First-principles data

1. WFeAl4 (space group F222): r²SCAN E_form -0.12 eV atom⁻¹
2. NpSeS (space group Cmcm, #63): r²SCAN DOS at EF 0.634 per eV per atom
3. thallium(I) selenite (Tl2SeO3) (space group P-3m1, #164): r²SCAN+rVV10 V/N 20.3 Å³ per atom
4. NbOF3 (space group Cmcm): r²SCAN E_form -3.26 eV atom⁻¹
5. BaMg2P2 (space group P-3m1, #164): LAK calculated density 3.25 g/cm³, decomposition energy ΔEd (compound minus competing phases) -112 meV atom⁻¹
6. RaAlSiH (space group P63mc, #186): r²SCANh theoretical bandgap energy 0.85 eV
7. ZrTi3N5 (space group Cm): r²SCAN E_form -1.70 eV atom⁻¹
8. La5Pb3I (space group P63/mcm, #193): r²SCAN+rVV10 V/N 33.1 Å³ per atom; vs observed: volume 31.68 Å³/atom (293 K, diffraction)